Calculated properties

LDA run on trigonal ordered ReS1.5Te0.5 [P3m1, #156], on the lattice of W2S3Te finished: density of states within about 0.2 eV of the Fermi energy = 0.792 states/eV per atom, maximum atom-resolved spin moment = 0.000 Bohr magnetons
PBE run on fcc Ir [Fm-3m, #225] finished: average volume per atom = 14.5 Å^3/atom; vs expt.: volume 14.15 Å³/atom (diffraction)